1. Cs4RbAuO2S in P4/mmm: SevenNet-0 (machine-learned potential) lowest zone-centre optic mode frequency (negative when imaginary) 21.63 cm^-1
2. Y3RuGa3Ge2 in #189: r²SCAN E_f -0.8 eV per atom
3. Sr2Zn3Ga4Si in P-4m2, +0.8% biaxial strain in the (001) plane: PET-MAD-S 1.6 (machine-learned potential) volume per atom 20 Å3/atom
4. CaSO4 in #88, on the lattice of CaSeO4: GGA-PBEsol average electron effective mass 0.49 m0
5. ScI3 in #176, started as P63: HSE06+D3 volume per atom 45 Å3/atom
6. L12 Fe3Ge: GGA-PBEsol Debye temperature from elastic constants 430.9 K
7. Sr2NiCu in P63/mmc: MACE-MPA-0 (machine-learned potential) E_f -0.1 eV per atom
8. Pt2GaSn in #43: SOGGA calculated band-gap energy 0.0 eV
9. NbW7 in #123: r²SCAN density of states within about 0.2 eV of the Fermi energy 0.341 states/eV per atom
10. PdSiSe3 in C2/m, +2% uniaxial strain along [100], other dimensions held: rev-vdW-DF2 orientationally averaged effective hole mass (harmonic average) 1.348 m0, elastic strain energy 0.757 meV per atom, σ_uniaxial (tensile > 0) 0.543 GPa
11. MgZrGa6 in #12, C2/m order: PET-OMAD-S (machine-learned potential) volume per atom 17 Å3/atom
12. ScGe3BiTe6 in #160, at 2 GPa: DFT-LDA (remark: doubtful: the average over energy may be far from the value at the Fermi level itself, and can even change the other way) density of states within about 0.4 eV of the Fermi energy 0.287 states/eV per atom
13. Pd6InSb in #123: GGA-PBEsol density of states within about 0.2 eV of the Fermi energy 0.327 states/eV per atom
14. Cd6MgZnS6Se2 in Fmm2, +1.2% biaxial strain in the (010) plane: GGA-PBEsol orientationally averaged effective hole mass (harmonic average) 0.303 m0, elastic strain energy 1.795 meV per atom, average in-plane normal stress (+ tensile, − compressive) 1.088 GPa
15. Mo2B in #162: SevenNet-l3i5 (machine-learned potential) E_f -0.2 eV per atom [experiment: Mo2B (tetragonal, I4/mcm): formation enthalpy = -106.8 kJ/mol]
16. Sc3Zr3MnSb2 in #189, at 1 GPa: GGA-PBEsol volume per atom 21 Å3/atom
17. Pt3Pd2In in #70, -2% biaxial strain in the (001) plane: GGA-PBEsol density of states within about 0.4 eV of the Fermi energy 0.839 states/eV per atom, average in-plane normal stress (+ tensile, − compressive) -5.726 GPa
18. SO2 in Ima2: HSE density ρ 1.397 g/cm^3, mean nearest-neighbor separation 1.422 Å, length of lattice vector a 8.506 Å, lattice constant b 15.56 Å, c 4.603 Å, S-site bond distance averaged over the first neighbor shell 2.236 Å [experiment: SO2 (phase not stated): density = 1.9 g/cm³]
19. La4Ge2SSe in #65: r²SCAN+SOC (remark: doubtful: it includes the strain energy of another functional's geometry) E − E(P2/m ordering) -25.81 meV per atom
20. Co2PdSiO4 in #42, -1.5% biaxial strain in the (001) plane: mBEEF volume per atom 12 Å3/atom
21. Hf2Ni3CuGa2 in #156, -0.75% uniaxial strain along [0001]: GGA-PBEsol volume per atom 14 Å3/atom
22. Hg4GeSTe4 in #107, on the lattice of Pb4GeSTe4: GGA-PBEsol mean nearest-neighbor separation 2.734 Å, ⟨d⟩ from the Hg site to its 6 NNs 3.125 Å
23. In5AlP4As2 in P3m1, +2% biaxial strain in the (11-20) plane: r²SCAN volume per atom 26 Å3/atom
24. CuBiO2 in #28: r²SCAN+D3(BJ) (remark: doubtful) orientationally averaged effective hole mass (harmonic average) 2.070 m0
25. Ti5WCo4 in #123: r²SCAN+rVV10 volume per atom 13 Å3/atom
26. Y6In2N in #225: r²SCAN (remark: without LO-TO splitting) ω_max(Γ) 379 cm^-1
27. LaY5As6 in C2/m, +2% biaxial strain in the (010) plane: HSE calculated band-gap energy 0.0 eV
28. Sc3Ga2Al2N7 in #160: r²SCAN+D3(BJ)-ATM orientationally averaged effective hole mass (harmonic average) 0.611 m0
29. yavapaiite-type SrGeP2O8 in #12: MACE-MPA-0 (machine-learned potential) volume per atom 13 Å3/atom [experiment: SrGeP2O8 (C2/c): volume = 12.17 Å³/atom (293 K, diffraction)]
30. C18H4Cl4As4S4 in #2, at 2 GPa: MACE-MPA-0+D3(BJ) (machine-learned potential) volume per atom 14 Å3/atom
31. MgCN2 in #166, -2% uniaxial strain along [0001]: r²SCAN volume per atom 11 Å3/atom
32. AlPO4 in P21: r²SCAN E_f -2.9 eV per atom [experiment: AlPO4 (phase not stated): formation enthalpy = -1733.8 kJ/mol (single crystal, 298 K)]